First-principles data

Ta4CuPt3Al8 in #71 / DFT-PBE (remark: doubtful: the cell and its end members may not have kept one structure) / mixing energy relative to TaCuAl2 and TaPtAl2 in the I4/mmm structure 12.21 meV per atom
zinc-blende Si0.5Ge0.5, neutral vacancy on the germanium sublattice, supercell size: 32 atoms, chemical potential limit: Ge-rich / DFT-PBEsol (remark: doubtful) / E_f 3.64 eV
hexagonal close-packed aluminum, (10-10) surface, film 14.8 angstroms in thickness / PW91 (remark: doubtful) / density of electronic states g(E) within roughly 0.2 eV on either side of the Fermi level 0.450 states/eV per atom
Na3CuO2 in #72, neutral vacancy on the copper sublattice, supercell of 24 atoms / DFT-PBEsol / average outward breathing displacement of the defect's nearest neighbours 0.426 angstrom / maximum host-atom displacement 0.426 angstrom
PbF2 (lead fluoride) in #92, (001) surface, film 12.1 angstroms in thickness / r2SCAN+D3(BJ) / calculated VBM–CBM gap 4.70 eV; vs measured: bulk PbF2 (CaF2 type, Fm-3m): band gap = 5.0 eV (approximate)
KNaH2S2 in Pm / PBE0+D3(BJ) / calculated VBM–CBM gap 4.82 eV
MoN in P63/mmc, (11-20) surface, 4.3 Å film / DFT (LDA) (remark: doubtful: it includes the strain energy of another functional's geometry) / surface energy per unit area 2.95 J/m²
2H-germanium, (11-20) surface, d_slab = 10.0 Å, hydrogen termination / DFT-PBEsol / VBM depth below vacuum 4.46 eV
Pt10AuAlP2 in Pmmm / PET-MAD-S 1.6 (machine-learned potential) / formation energy -0.44 eV per atom
SnSi2Ge3 in P3m1, (11-20) surface, 8.1 Å film, hydrogen-capped / DFT (r2SCAN) / calculated VBM–CBM gap 1.41 eV
tetragonal WSi2 in I4/mmm, As substituting for Si, 1 in 18 / PET-OMat-S (machine-learned potential) / ΔE_sub 1.19 eV
SrGaSiH in #156 / DFT-PBE / formation energy -0.40 eV per atom
TaWN2 in #25, carbon-on-nitrogen substitution (next to 2 Ta and 4 W), 4.17% C doping / DFT-PBE / density of electronic states g(E) within roughly 0.4 eV on either side of the Fermi level 0.369 states/eV per atom
monoclinic HfO2 in P21/c, (010) surface, 10.3 Å film / MACE-MPA-0 (machine-learned potential) / surface energy per unit area 2.38 J/m²
WMoSe3Te in Pmn21, sheet, 2 layers / HSEsol (remark: doubtful) / electron affinity (EA) 4.36 eV
TiSnS4 in C2/m, sheet, 3 layers / PBE+D3(BJ) / mean nearest-neighbour distance 2.466 angstrom / thickness d from the bottommost to the topmost atom 14.28 angstrom / average interlayer distance d 5.673 angstrom
1T-tin diselenide in #164, two-dimensional crystal, 3-layer stack / r2SCAN+rVV10 / electron affinity (EA) 5.34 eV; vs measured: SnSe2 (P-3m1): electron affinity = 5.18 eV (n-type)
HfZrTiN3 in P3m1 / DFT (r2SCAN) / density of electronic states g(E) within roughly 0.4 eV on either side of the Fermi level 0.329 states/eV per atom
Ga15Ge2As10Sb3 in #1, well-separated dopants / PET-MAD-S 1.6+D3(BJ) (machine-learned potential) / pair interaction energy (negative = attractive) 0.191 eV
La2FeCoSi2 in #115, germanium-on-silicon substitution, 1-in-8 replacement / DFT-PBE / ΔE_sub 0.29 eV
Bi2Se3 in Pnma, (001) surface, 11.4 Å film / PET-MAD-S 1.6 (machine-learned potential) / surface energy per unit area 0.25 J/m²
rock-salt ZrC in Fm-3m, (110) surface, 8.3 Å film / optB86b-vdW (remark: doubtful: it includes the strain energy of another functional's geometry) / surface energy per unit area 3.60 J/m²; vs measured: ZrC (Fm-3m): mean surface energy = 0.9 J/m²
Ti2NbCN2 in #156, selenium-on-carbon substitution, 1-in-4 replacement / DFT-PBEsol / density of electronic states g(E) within roughly 0.4 eV on either side of the Fermi level 0.434 states/eV per atom
HfZrSnSe6 in #149, two-dimensional crystal, 2-layer stack / optB88-vdW / VBM depth below vacuum 5.93 eV
wurtzite gallium arsenide in #186, (10-10) surface, film 10.6 angstroms in thickness / DFT-PBE / calculated smallest direct gap 0.874 eV; vs measured: bulk GaAs (zincblende, F-43m): band gap = 1.43 eV
LaB6 (lanthanum hexaboride) in #221, (110) surface, film 5.9 angstroms in thickness / DFT-PBE / mean nearest-neighbour distance 1.877 angstrom / slab thickness d between the centres of the outermost atoms 4.659 angstrom / shortest interatomic distance 1.655 angstrom
NbMo2S3Se3 in #156 / PBE+D3(BJ) / density of electronic states g(E) within roughly 0.4 eV on either side of the Fermi level 0.262 states/eV per atom
CdZn4Se5 in I-4m2, (100) surface, 6.1 Å film / vdW-DF-cx / electron affinity (EA) 3.53 eV
WMoSe4 in P-6m2, I substituting for Se (next to 3 W), 1 in 16 / PBE+D3(BJ) / a-axis length 3.282 angstrom / unit-cell edge length c 12.85 angstrom / mean dopant–neighbour distance over the 3 closest atoms 2.768 angstrom / atomic volume change ΔΩ/Ω_0 1.183 %
ordered MoSe1.25Te0.75 in #156, antimony-on-selenium substitution (site 2 of 5), 1-in-15 replacement / PBE+D3(BJ) / calculated occupied-unoccupied gap 0.000 eV
Ni2SbTe2 in P63/mmc, sheet, 1 layer / MACE-MPA-0 (machine-learned potential) (remark: doubtful: it includes the strain energy of another functional's geometry) / formation energy -0.25 eV per atom
CuGaO2 (copper gallium oxide) in #160 / DFT (LDA) / calculated VBM–CBM gap 0.00 eV; vs measured: CuGaO2 (Pna21): optical gap = 1.47 eV (at an unstated temperature, by diffuse reflectance, on a powder)